Simulation summary

Within r²SCAN, SnHf4Ge (P4/mcc, #124) is found to have a cell volume per atom of 20.6 Å^3/atom.
Within HSE06, CsAuClF2 (C2/m) (remark: doubtful: it relaxed to a cell whose proportions differ from the given one's by over 8%) is found to have a cell volume per atom of 29.8 Å^3/atom.
Within PBEsol, IrPt (I41/amd) is found to have a cell volume per atom of 14.5 Å^3/atom.
Sn3GeO8 (Immm) was studied in rigid-ion Morse (force field), where its cell volume per atom equals 11.3 Å^3/atom.
Within PET-OMAD-S (machine-learned potential), Sn7Au6In2Sr4Ge (I-42m, #121) is found to have a cell volume per atom of 24.8 Å^3/atom.
BaMgAu2Zn (C2) was studied in PBEsol, where its cell volume per atom equals 23.3 Å^3/atom.
Within SevenNet-l3i5 (machine-learned potential), MgK2GeS4 (C2, #5) is found to have a cell volume per atom of 27.2 Å^3/atom.
Ga4PtPd3La3 (Imm2, #44) was studied in HSE06, where its cell volume per atom equals 21.6 Å^3/atom.
Within r²SCAN, α-IrLi2O3 is found to have a cell volume per atom of 8.9 Å^3/atom.
Within PBEsol, SrBaSb2O7 (Amm2, #38) is found to have a cell volume per atom of 14.5 Å^3/atom.
Pt3Co2La (Cmmm, #65) was studied in HSE12s, where its cell volume per atom equals 18.2 Å^3/atom.
Ti3Pt5 (P4/mmm) was studied in r²SCAN, where its cell volume per atom equals 15.6 Å^3/atom. Measurements on Ti3Pt5 (Ibam) find a volume of 15.21 Å³/atom (diffraction).
Within PET-OMat-S (machine-learned potential), Al2Cu2ZnTe6 (P1, #1) is found to have a cell volume per atom of 29.3 Å^3/atom.
Within PBEsol, Ni7Co2Fe3 (C2, #5) is found to have a cell volume per atom of 10.6 Å^3/atom.
Within PET-OMAD-S (machine-learned potential), Bi2Ca2SrBaS (Fmm2, #42) is found to have a cell volume per atom of 34.2 Å^3/atom.
Within r²SCAN, PbSnRh (Ima2, #46) is found to have a cell volume per atom of 20.9 Å^3/atom.
BiIrZr6Sb (P-6, #174) was studied in r²SCAN, where its cell volume per atom equals 22.3 Å^3/atom.
LiScSi2O6 (C2/c) was studied in MACE-MPA-0 (machine-learned potential), where its cell volume per atom equals 11.5 Å^3/atom. In the lab, LiScSi2O6 (C2/c) shows a volume of 11.01 Å³/atom (diffraction).
SrPdPb3 (Fmm2) was studied in PBEsol, where its cell volume per atom equals 28.5 Å^3/atom.
Within rVV10, PbLa2I2 (R-3m, #166) is found to have a cell volume per atom of 40.9 Å^3/atom.
HfZrH4S4 (C2/m) was studied in r²SCAN+D3(BJ) (remark: doubtful), where its cell volume per atom equals 19.2 Å^3/atom.
Within BEEF-vdW, Pd4Ru2Os (C2/m, #12) is found to have a cell volume per atom of 14.9 Å^3/atom.
Within TM, Ni4CaSrF12 (C2/m, #12) is found to have a cell volume per atom of 13.2 Å^3/atom.
Within PBEsol, PtIrMg4Si2 (P-6m2, #187) is found to have a cell volume per atom of 16.6 Å^3/atom.